Computed values

Calculations on Mg3Cd2O5 (C2/m) with PET-OMat-S (machine-learned potential) yield a κ<sub>l</sub>,avg (300 K) of 3.984 W/mK and an average κ<sub>L</sub> at room temperature (isotopically pure) of 4.014 W/mK.

With EAM (force field), we obtain for PtAl5 (P-3m1) (remark: doubtful: it relaxed to a cell whose proportions differ from the given one's by over 8%; without LO-TO splitting) a highest phonon wavenumber at q = 0 (without LO–TO splitting) of 303 cm-1.

With DFT-r2SCAN, we obtain for CaAl<sub>3</sub>Ge (No. 8) (fixed CaGa<sub>3</sub>Ge cell) an electron-phonon coupling parameter of 0.525 and a mean free path of electrons at room temperature of 6.428 nm.

With DFT-r2SCAN, we obtain for MgCdZnS<sub>3</sub> (No. 1) (remark: without LO-TO splitting) a highest phonon wavenumber at q = 0 (without LO–TO splitting) of 354 cm-1.

Calculations on Ca2In (I4/mmm) with DFT-PBEsol yield a c-axis electron-phonon resistivity at room temperature of 20.27 μΩ·cm and a mean free path of electrons at room temperature of 7.313 nm.

With DFT-PBEsol, we obtain for wurtzite aluminum phosphide (+1.6% (0001) biaxial strain) an E<sub>strain</sub> of 5.984 meV/atom and a direction-averaged in-plane stress σ<sub>ip</sub> (positive for tension) of 2.889 GPa.

Calculations on NiRu<sub>3</sub>Co<sub>4</sub> (No. 21) with DFT (LDA) yield a calculated band gap of 0.00 eV.

Measurements on BAs (zincblende, F-43m) find a band gap of 1.83 eV (single crystal, UV-Vis transmission). Calculations on wurtzite boron arsenide (No. 186) with DD-RSH-CAM yield a calculated band gap of 1.81 eV.

With DFT-HSE06, we obtain for CdHg3ZnSe5 (Imm2) (at 4 GPa) a calculated band gap of 0.68 eV.

With TASK, we obtain for PdAs2 (C2/c) an electron band mass of 0.15 mₑ.

With r2SCAN+rVV10, we obtain for Ru2PtPd (P4/mmm) a density of states within about 0.2 eV of the Fermi energy of 1.482 states/eV per atom and an average Fermi velocity of 3.764 10⁵ m/s.

With HSEsol, we obtain for CaAgTeCl (No. 166) a calculated lowest direct band-gap energy E<sub>dir</sub> of 2.488 eV.

With rigid-ion Morse (force field), we obtain for Sr<sub>3</sub>Sn<sub>2</sub>O<sub>7</sub> (No. 65) (remark: without LO-TO splitting) a highest phonon wavenumber at q = 0 (without LO–TO splitting) of 813 cm-1.

Calculations on LaLuCo2Si2 (Imma) (+2.4% uniaxial strain along [100], other dimensions held) with DFT-HSE06 (remark: doubtful) yield a calculated lowest direct band-gap energy E<sub>dir</sub> of 0.520 eV.

With MACE-MPA-0+D3(BJ) (machine-learned potential), we obtain for ZrSnBr<sub>8</sub> (No. 3) a formation energy of -1.32 eV/atom.

Calculations on Y3ScAu4 (P4/mmm) with DFT-PBEsol yield a density of states within about 0.2 eV of the Fermi energy of 0.665 states/eV per atom, a G<sub>VRH</sub> of 38.09 GPa, a Young's modulus E in the Hill approximation of 101.5 GPa, an elastic constant C<sub>11</sub> of 147.6 GPa, an elastic constant C<sub>12</sub> of 72.94 GPa and an elastic constant C<sub>13</sub> of 79.71 GPa.

Calculations on Ge<sub>3</sub>SeTe<sub>2</sub> (No. 71) with optB88-vdW yield a volume of 27.0 Å³/atom.

With DFT-HSE06, we obtain for SnGe<sub>4</sub>Si (No. 44) (at p = 3 GPa) a calculated band gap of 0.65 eV.

Calculations on bismuth oxysulfide (No. 58) (+0.5% [001] uniaxial strain) with RS-DDH yield a calculated lowest direct band-gap energy E<sub>dir</sub> of 1.960 eV.

Calculations on ScGa<sub>2</sub>AlSb<sub>4</sub> (No. 12) with DFT-HSE06 yield a formation energy of -0.18 eV/atom.

With rev-vdW-DF2, we obtain for ScClIBr (No. 5) (remark: doubtful) an electron band mass of 1.62 mₑ.

Calculations on RuNi<sub>3</sub>Al<sub>4</sub> (No. 229) with PET-OMat-S (machine-learned potential) yield a lowest zone-centre optic mode frequency (negative when imaginary) of 111.9 cm-1.

Calculations on V<sub>3</sub>W<sub>2</sub> (No. 69) with HSEsol yield a calculated band gap of 0.00 eV.

Calculations on ordered Cd<sub>0.2</sub>Zn<sub>0.8</sub>Se<sub>0.8</sub>Te<sub>0.2</sub> (No. 160) (at p = 2 GPa) with DFT-HSE06 yield a volume of 24.5 Å³/atom.